Calculated properties

formula & symmetry & experiment & functional & ΔE_f [eV atom⁻¹] \\
\hline
Hf3GeO18As4 & Cm, #8 & - & r²SCAN & -2.2 \\
YZn2 & Imma & formation enthalpy = -143.8 kJ/mol (powder, 298 K, zinc vapour pressure by dew point) & r²SCAN & -0.5 \\